Simulation summary

Task: estimate the ωB97M-V//ωB97X-D3(BJ) result for the gas-phase ion-pair formation e⁻ + Zn(allyl)2 → Zn(allyl)⁺ + allyl⁻ + e⁻ (remark: not checked against measurements).
Answer: thermodynamic threshold energy at 0 K 8.87 eV

Q: What does r²SCAN-D4//ωB97X-D3(BJ) give for electron-impact ion-pair formation from gas-phase InH(OH) giving In(OH)⁺ and H⁻ (remark: not checked against measurements)?
A: The thermodynamic threshold energy at 0 K is 9.29 eV.

Q: What does HSE06 on r²SCAN geometries give for an H atom (of a hydroxyl; nearest O at 0.997 and 1.76 Å; its O has Zn at 1.92 Å (which has 4 O), Zn at 2.07 Å (4 O), Zn at 2.09 Å (4 O)) at interstitial H (charge +1; as a hydroxyl; nearest metals Zn at 2.3 Å, Zn at 2.4 Å, Zn at 2.5 Å, Zn at 2.7 Å and Zn at 3.0 Å) in amorphous Ga-Zn oxide (Ga:Zn = 1:5) (remark: such values missed their lab check, which had only other elements; a learned potential made the glass)?
A: The ²H QCC (C_Q) is 0.205 MHz and the EFG tensor asymmetry is 0.03.

Task: estimate the transition-state theory on optB88-vdW//r²SCAN+rVV10 result for the reaction HexSH → C6H13S* + H* (by S-H scission; HexSH = hexanethiol) on bare Cu(111) (0.88 nm² cell, gas at 10 Pa) (remark: r2SCAN+rVV10 missed its lab check on sticking probabilities).
Answer: log10 of the backward rate constant (s⁻¹) at 250 °C 4.6 and base-10 logarithm of the reactive sticking coefficient, 250 °C 0.0

Q: What does DD-r²SCAN give for a complex of Si incorporated on the Zr sublattice and an O interstitial in monoclinic zirconium oxide (P2₁/c, monoclinic) (in its lowest form at each charge) (remark: not checked against measurements)?
A: The relaxation volume at charge -2, Fermi level at the top of the valence band is -2.1 Å3, the relaxation volume (charge state -2, electron reservoir at the CBM) is -2.7 Å3, the linear strain dependence of the formation energy under in-plane biaxial tension on (001), defect charge -2, Fermi level pinned at the valence band edge is 40 meV/% and the formation energy change per unit tensile strain under [100] uniaxial stress, q = -2, E_F at the valence band maximum is -25 meV/%.

Q: What does r2SCAN give for Y₃Ir (Pnma, orthorhombic) (axes c < a < b)?
A: The lattice parameter a is 7.243 Å, the lattice parameter b is 9.311 Å and the c lattice constant is 6.447 Å.
Measurements on Y3Ir (Pnma) find a = 7.247, b = 9.276, c = 6.404 Å (cementite Fe3C-type orthorhombic, Pnma setting, powder XRD, on the paper's own axes).

Q: What does PBEsol give for AlN in the flat-layer P6_3/mmc-type hexagonal structure (planarity imposed), 33.3% of cation sites occupied by Lu (clamped to the wurtzite phase's (0001) plane at 0% biaxial strain, one quasi-random Al32Lu16N48 cell) (remark: not checked against measurements)?
A: The energy relative to the wurtzite film is 280.0 meV per formula unit.

Q: What does HSE06 on r²SCAN geometries give for an O atom (bonded to 3 In and 1 Zn; 3.44 Å from the defect) at interstitial H (charge -1; as a hydroxyl; nearest metals In at 2.4 Å, Zn at 2.5 Å, In at 2.6 Å, Zn at 2.6 Å and Ga at 3.5 Å) in non-crystalline In–Ga–Zn oxide with [In]:[Ga]:[Zn] = 1:1:4 (remark: such values missed their lab check; a learned potential made the glass; it may ionize in a larger cell; metals trap two of the electrons, and in HSE06 such forms are almost never as stable as charge +1)?
A: The C_Q (e²qQ/h) of ¹⁷O is 2.05 MHz.

Q: What does PBE0-D3(BJ) on r²SCAN+rVV10 geometries give for the reaction Si-O + H2 → Si-H + H-O of one molecule with one Si-O bond in amorphous SiO2 (mean over 3 typical bonds) (remark: barely checked against measurements; a learned potential made the glass; probably about 0.2 eV too low, to judge by coupled cluster on molecules)?
A: The E(TS) − E(free molecule) − E(empty glass) is 2.61 eV and the ΔE‡ relative to the molecule's lowest minimum beside the bond is 2.73 eV.

Task: estimate the ωB97M-V/SMD//B3LYP-D4 result for aqueous-phase B–O hydrolysis of the borosilicate glass model B(OH)₂–OSi(OH)₃ with H₃O⁺ as the acid (1 further explicit water, etchant at 1 mol/L, associative path) (remark: this method missed its lab check; with so few waters the separated reactants lie too high, so the etchant seems too reactive).
Answer: electronic energy of the product complex relative to the isolated reactants -27.0 kJ mol⁻¹

Q: What does HSE06 give for YPd (Cmcm, orthorhombic) (r2SCAN structure, axes a < c < b)?
A: The ballistic-limit conductance per cross-sectional area, current crossing the (111) plane is 0.659 ×10¹⁵ S/m².

Q: What does scalar-relativistic ωB97M-V give for an isolated system of one neutral neon atom and one neutral bismuth atom (lowest electronic state found, classical scattering by the repulsive part of the potential, by centre-of-mass energy) (remark: not checked against measurements)?
A: The elastic momentum-transfer cross section Q_m at 100 eV is 3.81 Å², the elastic momentum-transfer cross section Q_m at 300 eV is 2.32 Å², the elastic momentum-transfer cross section Q_m at 1000 eV is 1.18 Å² and the elastic momentum-transfer cross section Q_m at 3000 eV is 0.578 Å².